Calculated properties

ordered Mg<sub>0.25</sub>Zn<sub>0.75</sub>Se (I-42m, #121); PBEsol; volume 23.3 Å³ per atom
CaSiO<sub>3</sub> (R-3c, #167); PBEsol; volume 13.6 Å³ per atom [lab value: CaSiO3 (P-1): volume = 12.18 Å³/atom (diffraction)]
zinc-blende CdSe (F-43m, #216); Stillinger-Weber (force field); volume 27.7 Å³ per atom [lab value: CdSe (P63mc): volume = 28.05 Å³/atom (diffraction)]
Zn4TeO3 (P-43m); PET-OMAD-S (machine-learned potential); volume 14.9 Å³ per atom
tetragonal CaWO<sub>4</sub>; PBE; volume 13.5 Å³ per atom [lab value: volume = 13.04 Å³/atom (298 K, diffraction)]
w-AlN, +1.5% uniaxial strain along [1-100]; PET-MAD-S 1.6 (machine-learned potential); volume 10.5 Å³ per atom [lab value: unstrained AlN (P63mc): volume = 10.43 Å³/atom (diffraction)]
BaGaGeH (P3m1); PBEsol; volume 20.4 Å³ per atom
SiSn (P63mc), +0.75% biaxial strain in the (0001) plane; GFN1-xTB (tight binding); volume 27.8 Å³ per atom
α-Sn (Fd-3m, #227), +2.4% biaxial strain in the (111) plane; SevenNet-l3i5 (machine-learned potential); volume 37.4 Å³ per atom [lab value: unstrained Sn (Fd-3m): volume = 34.19 Å³/atom (diffraction)]
WTiC<sub>2</sub> (P-4m2, #115); PBEsol; volume 12.7 Å³ per atom
BaAl<sub>4</sub> (I4/mmm, #139); r2SCAN; volume 23.6 Å³ per atom
KAsS<sub>2</sub> (R-3m, #166); PET-OMat-S (machine-learned potential); volume 23.5 Å³ per atom
face-centered cubic Al; CHGNet 0.3.0 (machine-learned potential); volume 16.5 Å³ per atom [lab value: volume = 16.60 Å³/atom (diffraction)]
HfZrTi<sub>2</sub>N<sub>4</sub> (P4mm, #99); PBEsol; volume 10.6 Å³ per atom
CrB-type CaSi, at 8 GPa; r2SCAN; volume 21.2 Å³ per atom [lab value: CaSi (Cmcm) at ambient pressure: volume = 24.22 Å³/atom (diffraction)]
fluorite-type PtIn<sub>2</sub>; optB86b-vdW; volume 22.1 Å³ per atom [lab value: volume = 21.37 Å³/atom (diffraction)]
perovskite KZnF3 (Pm-3m), at 12 GPa; PBEsol; volume 11.9 Å³ per atom [lab value: KZnF3 (Pm-3m) at ambient pressure: volume = 13.29 Å³/atom (diffraction)]
HP3-SiS<sub>2</sub>; PBE; volume 23.2 Å³ per atom [lab value: volume = 21.34 Å³/atom (diffraction)]
rock-salt ScSb (Fm-3m), -0.5% biaxial strain in the (110) plane; PBE; volume 25.2 Å³ per atom [lab value: unstrained ScSb (Fm-3m): volume = 24.87 Å³/atom (diffraction)]
ordered AlP<sub>0.5</sub>Sb<sub>0.5</sub> (P-4m2, #115), -1% uniaxial strain along [100]; PET-OMat-S (machine-learned potential); volume 25.1 Å³ per atom
ZnTe (F-43m, #216); PBEsol; volume 27.9 Å³ per atom [lab value: volume = 28.22 Å³/atom (diffraction)]
face-centered cubic Pd, +1.5% biaxial strain in the (001) plane; r2SCAN; volume 15.0 Å³ per atom [lab value: unstrained Pd (Fm-3m): volume = 14.71 Å³/atom (diffraction)]
Ir<sub>2</sub>Sb (Fm-3m, #225); r2SCAN; volume 18.2 Å³ per atom
TiGeO<sub>4</sub> (Cmmm, #65); PBEsol; volume 9.9 Å³ per atom
AlB<sub>2</sub>N<sub>2</sub>P (P3m1, #156), +0.75% biaxial strain in the (0001) plane; PBEsol; volume 9.6 Å³ per atom
CsCl-type MgPd (Pm-3m), +1% biaxial strain in the (001) plane; PBEsol; volume 15.4 Å³ per atom [lab value: unstrained MgPd (Pm-3m): volume = 15.19 Å³/atom (diffraction)]
CsCl-type RuAl, at 2.5 GPa; PBE; volume 13.4 Å³ per atom [lab value: RuAl (Pm-3m) at ambient pressure: volume = 13.39 Å³/atom (diffraction)]
antiperovskite Sr3NSb (Pm-3m); PBEsol; volume 27.0 Å³ per atom
C15 TaV<sub>2</sub> (Fd-3m, #227); PBE; volume 15.1 Å³ per atom [lab value: volume = 15.29 Å³/atom (diffraction)]
InSb-I; PBE; volume 36.2 Å³ per atom [lab value: volume = 33.85 Å³/atom (diffraction)]
K<sub>2</sub>WCl<sub>6</sub> (Fm-3m, #225); PET-MAD-S 1.6 (machine-learned potential); volume 25.6 Å³ per atom
β1-Cu<sub>3</sub>Al (Fm-3m, #225), at 10 GPa; r2SCAN; volume 11.4 Å³ per atom